First-principles data

hybrid DFT (HSE06) run on thallium vanadium fluoride TlVF8 (Amm2, no. 38), uniaxially strained by +2% along [001] finished: V/N = 13.7 A^3/atom
hybrid DFT (HSE06) run on lanthanum titanium selenide La5TiSe4 (I4/m, no. 87) finished: V/N = 29.5 A^3/atom
DFT (r2SCAN) run on palladium indium antimonide Pd5InSb (P4/mmm, no. 123) finished: V/N = 17.3 A^3/atom
SevenNet-0 (machine-learned potential) run on cesium copper fluoride CsCuF4 (P4/mmm, no. 123) finished: V/N = 16.4 A^3/atom
MEAM (force field) run on Fe-Co-Ni compound Fe3CoNi12 (P4/mmm, no. 123) finished: V/N = 11.2 A^3/atom
GFN1-xTB (tight binding) run on Nb-Mo compound Nb10Mo (C2/m, no. 12) finished: V/N = 18.8 A^3/atom
rev-vdW-DF2 run on copper aluminum selenide CuAl2Se4 (R-3m, no. 166) finished: V/N = 22.9 A^3/atom
BEEF-vdW run on C3H6NSb (C2/c), at 3 GPa finished: V/N = 10.8 A^3/atom; vs expt.: C3H6NSb (C2/c) at ambient pressure: volume = 12.48 Å³/atom (173 K, diffraction)
hybrid DFT (HSE06) run on Zn4HgSe2Te3 (R3m, no. 160) finished: V/N = 27.8 A^3/atom
DFT (r2SCAN) run on tantalum tungsten boride Ta3WB4 (Cm, no. 8), Imm2-ordered finished: V/N = 11.0 A^3/atom
GAM run on Ag-Ga compound AgGa (Pm-3m, no. 221) finished: V/N = 18.3 A^3/atom; vs expt.: volume = 15.94 Å³/atom (diffraction)
DFT (PBEsol) run on barium cobalt germanide BaCo2Ge (P6_3/mmc, no. 194), under 1.5 GPa finished: V/N = 19.7 A^3/atom
SevenNet-0 (machine-learned potential) run on Mn-Fe-Co-Ga compound MnFeCo6Ga4 (I4/mmm, no. 139) finished: V/N = 11.8 A^3/atom
DFT (r2SCAN) run on Na3Cu3Zn2NiO6 (P31m) finished: V/N = 11.9 A^3/atom
r²SCAN+D3(BJ) run on C6H4ClNO2 (P-1, no. 2), under 4.5 GPa finished: V/N = 9.0 A^3/atom; vs expt.: C6H4ClNO2 (P-1) at ambient pressure: volume = 11.04 Å³/atom (90 K, diffraction)
DFT (r2SCAN) run on Al2CuPTe2 (I-4m2, no. 119) finished: V/N = 24.8 A^3/atom
DFT (r2SCAN) run on In2Al5P3As4 (R3m), at 1 GPa finished: V/N = 23.0 A^3/atom
DFT (PBEsol) run on Ir-Ti-Ga compound Ir2TiGa (Fm-3m, no. 225) finished: V/N = 14.3 A^3/atom
MACE-MPA-0+D3(BJ) (machine-learned potential) run on lanthanum scandium oxide LaSc3O6 (Imm2, no. 44) finished: V/N = 12.5 A^3/atom
DFT (PBEsol) run on iron aluminum silicide Fe4AlSi3 (P4/mmm, no. 123), biaxially strained by -2.4% in the (100) plane finished: V/N = 10.1 A^3/atom
DFT (r2SCAN) run on BaMnO3 (P-3m1) (remark: not the ground state) finished: V/N = 12.5 A^3/atom; vs expt.: BaMnO3 (P63/mmc): volume = 13.03 Å³/atom (diffraction)
DFT (r2SCAN) run on tungsten nitride WN (Pnma, no. 62) finished: V/N = 10.2 A^3/atom; vs expt.: WN (P-6m2): volume = 10.23 Å³/atom (diffraction)
hybrid DFT (HSE06) run on AgAl4 (R-3m), -2.4% uniaxial strain along [1-100] finished: V/N = 16.3 A^3/atom
DFT (PBEsol) run on Mg4Pt2Ag (R-3m), -1.6% biaxial strain in the (0001) plane finished: V/N = 17.5 A^3/atom